Computed values

Calculations on BaLuTe2F in P4/mmm with HSE06 yield a V/N of 30.7 Å³/atom.

With PET-OMat-S (machine-learned potential), we obtain for Ni₅Cu₂ in Immm a V/N of 11.0 Å³/atom.

With EAM (force field), we obtain for AgCo4Ni3 in P3m1 (-2.25% biaxial strain in the (0001) plane) a V/N of 11.6 Å³/atom.

Calculations on CdMnS₂ in Cm with PBEsol yield a V/N of 22.3 Å³/atom.

Calculations on Pd4CoNiIn6 in I4/mmm with r2SCAN+rVV10 yield a V/N of 16.5 Å³/atom.

Measurements on unstrained Bi2WO6 (C2/m) find a volume of 14.40 Å³/atom (diffraction). Calculations on Bi₂WO₆ in C2/m (-1.5% uniaxial strain along [010]) with PET-OMat-S+D3(BJ) (machine-learned potential) yield a V/N of 14.0 Å³/atom.

With r2SCAN+D3(BJ), we obtain for NbPt₂S₄Se₂ in C2/m (at 3 GPa) a V/N of 19.0 Å³/atom.

Calculations on Li3PSe4 in Pmn21 (-0.8% biaxial strain in the (010) plane) with HSE06 yield a V/N of 23.0 Å³/atom.